Computed values

formula	symmetry	system	experimental value	theory	remark	result
As1 Au1 Co1	P-62m, no. 189	-	-	GGA-PBEsol	-	formation energy from the elements 0.36 eV/atom
Co1 Mn1 Sc12 Te4	P-62m, no. 189	at 2 GPa	-	GGA-PBEsol	-	volumetric strain -2.389 %
Nb1 O4 Sc1	P-4m2, no. 115	keeping the AlNbO$_4$ lattice	unstrained Nb1 O4 Sc1 (monoclinic wolframite-type, P2/c): band gap = 4.8 eV (powder, UV-vis diffuse reflectance)	GGA-PBE	-	calculated band gap 1.91 eV
Al6 Au1 Cu1 Hf4	C2/m, no. 12	biaxial ε$_∥$ = -0.5%, (001) plane	-	GGA-PBEsol	-	average DOS within approximately ±0.4 eV of the Fermi level 0.647 states/eV per atom; strain energy per atom 0.828 meV/atom; half-trace of the in-plane stress tensor (compression negative) -1.514 GPa
Cd1 O4 Zn3	P-43m, no. 215	-	-	MACE-MPA-0+D3(BJ) (machine-learned potential)	-	K$_0$ 123 GPa
Ni$_3$O$_4$ spinel	-	at 8 GPa	-	GGA-PBEsol	-	a-axis lattice constant 7.943 angstrom; ρ$_{calc}$ 6.365 g/cm^3; mean nearest-neighbour distance 1.872 angstrom; d$_{avg}$ (Ni site to first-shell neighbours) 1.896 angstrom
B1 Ni6 Si2	P-62m, no. 189	-	-	RPBE	-	average DOS within approximately ±0.2 eV of the Fermi level 0.444 states/eV per atom
CdZnS2	P-6m2	started as P-6m2	-	GGA-PBEsol	-	a-axis lattice constant 4.199 angstrom; unit-cell parameter c 5.639 angstrom; ρ$_{calc}$ 4.665 g/cm^3; mean nearest-neighbour distance 2.424 angstrom; minimum distance from Cd to any other atom 2.424 angstrom
Mn1 W1	Cmmm, no. 65	-	-	WC	-	net magnetization 0.67 Bohr magnetons per atom
Au5HI4	I4/mmm	-	-	rVV10	doubtful: the cell is unstable against strain in DFT	C$_{11}$ 15.79 GPa; C$_{12}$ 18.42 GPa; C$_{13}$ 21.33 GPa; C$_{33}$ 65.23 GPa; C$_{44}$ -8.23 GPa
Cs1 Li1 N2 Sn1	P-4m2, no. 115	-	-	r²SCAN	-	calculated band gap 0.92 eV
Ge1 Si1 W1	P3$_2$12, no. 153	under uniaxial strain of -0.75% in the [0001] direction	-	GGA-PBEsol	-	lowest zone-center optical phonon frequency (negative if imaginary) 129.2 cm⁻¹
Ge3 Pb3 Si4	Imm2, no. 44	-	-	MACE-MPA-0 (machine-learned potential)	doubtful: it relaxed to a cell whose proportions differ from the given one's by over 8%	lowest zone-center optical phonon frequency (negative if imaginary) 11.25 cm⁻¹
Sn3As4	P63/m	-	-	HSE06+D3(BJ)	-	calculated band gap 0.00 eV
Hg3 Pb1 S6 Zn2	P3m1, no. 156	-	-	GGA-PBE	-	ρ$_{calc}$ 6.072 g/cm^3; mean nearest-neighbour distance 2.502 angstrom; a-axis lattice constant 4.108 angstrom; unit-cell parameter c 21.18 angstrom; mean distance d$_{avg}$ of the 4 nearest atoms from the Pb site 2.838 angstrom
C1 Hf1 O1 Sr1	P3m1, no. 156	-	-	MACE-MPA-0 (machine-learned potential)	-	modulus of rigidity (Hill average) 22.54 GPa; modulus of elasticity (Hill average) 63.02 GPa; C$_{11}$ 143.7 GPa; C$_{12}$ 82.21 GPa; C$_{13}$ 76.79 GPa; C$_{33}$ 170.2 GPa